DFT results

[TASK] LuNbP₂I₂ [Pm, No. 6], +1.5% biaxial strain in the (100) plane: computed minimum direct energy gap = 1.607 eV
[HSE06@PBE] ordered MgHf₀.₅Zr₀.₅O₃ [I4/m, No. 87]: computed minimum direct energy gap = 3.656 eV
[RPBE] MgTa2O6 [P42/mnm]: computed minimum direct energy gap = 3.039 eV [measured: band gap = 4.28 eV (absorption edge in optical transmission)]
[r²SCAN] TiSn₂S₄Se₂, nanosheet: computed minimum direct energy gap = 0.927 eV
[PBEsol] Hf2ZrTiO8 [P-42m], -1.5% biaxial strain in the (001) plane: computed minimum direct energy gap = 3.519 eV
[HSE06@PBE] ordered Mg₀.₅Zn₀.₅O [P3m1, No. 156], -1% uniaxial strain along [0001]: computed minimum direct energy gap = 3.607 eV [measured: Mg0.5Zn0.5O (alloy, P63mc): band gap = 4.5 eV (film)]
[GW (G0W0@PBE)] zinc-blende cadmium monosulfide, -0.5% biaxial strain in the (110) plane: computed minimum direct energy gap = 1.925 eV [measured: unstrained CdS (sphalerite, F-43m): band gap = 2.4 eV]
[HSE06] Ge (germanium) [P4₃2₁2, No. 96], -0.75% uniaxial strain along [110] (remark: doubtful: the k-points may have missed a band edge, or a crossing of bands): computed minimum direct energy gap = 0.803 eV